Computed values

Crystal & Space group & Case & Theory & Volume [Å³/atom] & expt. \\
\hline
CaAl2Si2-type As$_2$BaMg$_2$ & P-3m1, no. 164 & - & DFT-LDA & 26 & - \\
hexagonal Ga$_2$Ni$_4$YZr & P-6m2, no. 187 & - & MACE-MPA-0 (machine-learned potential) & 16 & - \\
tetragonal BaCl$_4$Cs$_2$ & I4/mmm, no. 139 & - & GGA-PBEsol & 43 & - \\
Ag2CuSbTe4 & I-42m & +1% uniaxial strain along [100] & HSE & 32 & - \\
hexagonal AlOSc$_2$ & P6$_3$/mmc, no. 194 & - & N12 & 15 & - \\
Hf2TiTe6 & P-3m1 & +1% biaxial strain in the (0001) plane & HSE06+D3(BJ) & 27 & - \\
trigonal F$_6$Na$_2$Ti & P-31m, no. 162 & - & PET-MAD-S 1.6 (machine-learned potential) & 13 & F6Na2Ti (P-3m1): volume = 13.93 Å³/atom (diffraction) \\
orthorhombic Ge$_2$MoSi$_2$Ti & Amm2, no. 38 & -1% uniaxial strain along [001] & r²SCAN & 14 & - \\
cubic AgNi$_4$Zr & F-43m, no. 216 & +2.4% biaxial strain in the (001) plane & DFT-LDA & 13 & - \\
tetragonal Ag$_2$RuZr & I4/mmm, no. 139 & - & GGA-PBEsol & 16 & - \\
orthorhombic CaO$_4$Se & Pmn2$_1$, no. 31 & - & PET-OMat-S (machine-learned potential) & 15 & - \\
SnPb3Te4 & Pm-3m & - & HSE & 34 & - \\